Calculated properties

According to PBEsol, NiAs-type IrSn in P6$_{3}$/mmc, no. 194 (+1.6% isotropic strain within the (0001) plane) has a volume of 19.5 Å³/atom. In the lab, unstrained IrSn (P63/mmc) shows a volume of 19.05 Å³/atom (diffraction).